DFT results

tantalum vanadium oxide (TaVO5) (Cmmm)
functional: r2SCAN+rVV10
atomic volume: 17.0 Å3/atom
experiment: TaVO5 (Pnma): volume = 16.19 Å³/atom (diffraction)

lunar caustic (R3c), -2% [0001] uniaxial strain
functional: PBEsol
atomic volume: 12.6 Å3/atom
experiment: unstrained AgNO3 (Pbca): volume = 12.97 Å³/atom (diffraction)